DFT results

PBEsol run on Y3AlO6 (R3) finished: mean atomic volume = 12.5 Å³/atom
LDA run on cesium silver indium chloride double perovskite finished: B0 = 40 GPa
PET-OMat-S (machine-learned potential) run on B2 TiZn (Pm3̄m, No. 221), Hf dopant on a Ti site (HfTi), 1/16 substitution finished: ΔE_sub = 0.07 eV
PBE run on ScS (Immm) finished: mean atomic volume = 17.6 Å³/atom [measured: ScS (Fm-3m): volume = 17.23 Å³/atom (diffraction)]
PBEsol+D3(BJ) run on zinc selenide(110) slab, 10.1 Å thick film finished: E_vac − E_CBM = 4.03 eV [measured: electron affinity = 4.12 eV ((110) face, photoemission ionisation energy minus band gap)]
PBE run on ordered Mg₀.₈Zn₀.₂O(110) slab (C2/m, No. 12), 5.6 Å thick film (remark: doubtful: it includes the strain energy of another functional's geometry) finished: specific surface energy = 2.33 J/m2
PBEsol run on Ta₃Nb₂CrN₆ (P3, No. 143) finished: magnetic moment per atom = 0.10 μ_B/atom
PBE+D3(BJ) run on CuInS2 (P3m1), (11-20) surface, 5.9 Å film finished: E_vac − E_CBM = 4.59 eV [measured: CuInS2 (chalcopyrite, I-42d): electron affinity = 4.04 eV]
PBEsol run on TiWAl₂Sn₂ (Cc, No. 9) finished: mean atomic volume = 19.5 Å³/atom
PBE run on PtNiGeSi (Pmn2₁, No. 31) finished: ΔHf = -0.48 eV atom⁻¹
r2SCAN run on Na2Ta2S5O (I4/mmm) (remark: doubtful: it includes the strain energy of another functional's geometry) finished: mixing enthalpy with respect to Pm3̄m NaTaO₃ and Pm3̄m NaTaS₃ = 30.13 meV per atom
GFN1-xTB (tight binding) run on AlIn2GaN4 (P-42m) finished: mean atomic volume = 14.7 Å³/atom